r²SCAN gives monoclinic YbYO$_{4}$ (space group Cm) (remark: 4f levels left out) a theoretical band gap of 4.39 eV.
LDA gives TiCuB (space group P-3m1) (+3% biaxial strain in the (0001) plane, other dimensions held) (remark: doubtful: the average over energy may be far from the value at the Fermi level itself, and can even change the other way) a density of states within about 0.2 eV of the Fermi level of 0.466 states/eV per atom.
PBEsol gives MgCdHg2Se4 (space group Pmm2) a lowest optical phonon at the zone centre (negative if imaginary) of 22.86 cm⁻¹.
PET-MAD-S 1.6 (machine-learned potential) predicts that tetragonal AuCu$_{2}$Li (space group I$\bar{4}$m2) has a bulk modulus of 101 GPa.
In the lab, Cr3C2 (Pnma) at ambient pressure shows a volume of 8.98 Å³/atom (diffraction). HSE06 gives tongbaite (chrome carbide) (at 4.5 GPa) a volume of 8.3 Å³ per atom.
r²SCAN gives cubic BaSrAgBi (space group F$\bar{4}$3m) (+1% biaxial strain in the (111) plane) an energy relative to the unstrained cell of 1.053 meV/atom and a mean in-plane stress, positive in tension of 0.559 GPa.
PBEsol gives ε-indium(III) sulfide (+0.5% uniaxial strain along [11-20]) a hole mass (harmonic mean over directions) of 0.666 m_e, an energy relative to the unstrained cell of 0.124 meV/atom and a uniaxial stress, positive in tension of 0.387 GPa.
PET-OMat-S (machine-learned potential) gives orthorhombic Li$_{2}$MgI$_{4}$ (space group Cmmm) a bulk modulus of 15 GPa.
r²SCAN gives WGaP (space group C2) (+4.5% biaxial strain in the (001) plane, other dimensions held) a density of states within about 0.2 eV of the Fermi level of 0.305 states/eV per atom, an energy relative to the unstrained cell of 56.68 meV/atom and a mean in-plane stress, positive in tension of 12.66 GPa.
PET-OMat-S (machine-learned potential) gives tetragonal K$_{2}$NiH$_{4}$ (space group I4/mmm) (remark: without LO-TO splitting) a highest zone-center phonon of 1773 cm⁻¹.
Measurements on HgTe (F-43m) find a formation enthalpy of -7.6 kcal/mol (298 K). RPA@r2SCAN gives HgTe (space group P63/mmc) (remark: doubtful: it includes the strain energy of another functional's geometry) a formation energy of 0.02 eV per atom.
LDA predicts that orthorhombic PtPd (space group Pmmn) has a volume of 14.4 Å³ per atom.
PET-OMAD-S (machine-learned potential) predicts that MoIrCu4 (space group F-43m) (remark: without LO-TO splitting) has a highest zone-center phonon of 420 cm⁻¹.
PBEsol predicts that Mn4Fe5Si3 (space group Imm2) has a volume of 10.5 Å³ per atom.
rev-vdW-DF2 predicts that rhombohedral sodium hexachloropalladate(IV) (space group R$\bar{3}$) has a lowest optical phonon at the zone centre (negative if imaginary) of 46.97 cm⁻¹.
GFN1-xTB (tight binding) gives monoclinic In$_{2}$Ga$_{3}$P$_{5}$ (space group Cm) (+2.4% uniaxial strain along [010]) a volume of 23.9 Å³ per atom.
TASK gives triclinic NS$_{2}$ (space group P$\bar{1}$) (at 4.5 GPa) a theoretical band gap of 1.57 eV.
PBEsol+DMFT predicts that Ni2Cu (space group P-3m1) (-0.75% biaxial strain in the (0001) plane) has a largest lasting moment of a d shell in the paramagnet of 0.286 μB, a largest instantaneous moment of a d shell of 1.018 μB and a mass enhancement of the quasiparticles of 2.140.
SevenNet-0 (machine-learned potential) gives tetragonal LaCdIn$_{2}$Al$_{4}$ (space group P4/mmm) (+3% uniaxial strain along [110], other dimensions held) an energy relative to the unstrained cell of 2.590 meV/atom and a uniaxial stress, positive in tension of 1.125 GPa.
PBEsol predicts that rhombohedral In$_{2}$SbSe (space group R$\bar{3}$m) has a density of states within about 0.2 eV of the Fermi level of 0.349 states/eV per atom and a mean Fermi velocity of 9.028 10⁵ m/s.
PBEsol predicts that CaGa4O7 (space group C2/c) (+2.4% uniaxial strain along [100]) has an electron effective mass of 0.35 electron masses.
PBEsol gives monoclinic In$_{2}$Al$_{6}$As$_{6}$BiSb (space group Cm) (+3% shear strain between [100] and [010]) (remark: doubtful: the gap is so narrow that the bands may be crossed or inverted) a theoretical band gap of 0.04 eV.
HSE06 gives tetragonal Ba$_{5}$As$_{2}$OTe (space group P4/mmm) a volume of 36.1 Å³ per atom.
LDA predicts that tetragonal Ra$_{2}$SH$_{2}$ (space group I4/mmm) has a median energy of the optical transitions of 5.481 eV.
BEEF-vdW predicts that tetragonal LaScSi (space group I4/mmm) has a density of states within about 0.2 eV of the Fermi level of 1.302 states/eV per atom.
PET-OMat-S (machine-learned potential) predicts that hexagonal Cs$_{3}$Cl$_{2}$Br (space group P$\bar{6}$m2) has an elastic constant C44 of 5.27 GPa, a Poisson's ratio (Hill average) of 0.325, a longitudinal speed of sound in a polycrystal of 2.294 km/s, a transverse speed of sound in a polycrystal of 1.167 km/s and an elastic Debye temperature of 108.5 K.
SevenNet-0 (machine-learned potential) predicts that trigonal Sr$_{3}$Sc$_{2}$ZrO$_{9}$ (space group P$\bar{3}$m1) has a formation energy of -2.95 eV per atom.
r2SCAN+D3(BJ) gives tetragonal Y$_{2}$OS$_{2}$ (space group P4/nmm) (on the lattice of Bi2OS2) a shear modulus (Hill average) of 24.70 GPa, a Young's modulus (Hill average) of 65.71 GPa, an elastic constant C11 of 142.7 GPa, an elastic constant C12 of 28.80 GPa and an elastic constant C13 of 31.94 GPa.
PBEsol gives orthorhombic Li$_{3}$CuI$_{4}$ (space group Amm2) an electron effective mass of 0.26 electron masses.
WC predicts that tetragonal Y$_{5}$LiIn$_{4}$ (space group P4/mmm) has a density of states within about 0.2 eV of the Fermi level of 0.741 states/eV per atom.
r²SCAN predicts that orthorhombic Ce$_{2}$O$_{2}$Cl$_{5}$ (space group Cmmm) has a volume of 27.1 Å³ per atom.
r²SCAN gives tetragonal Na$_{2}$CdGeS$_{4}$ (space group I$\bar{4}$2m) a hole mass (harmonic mean over directions) of 1.459 m_e.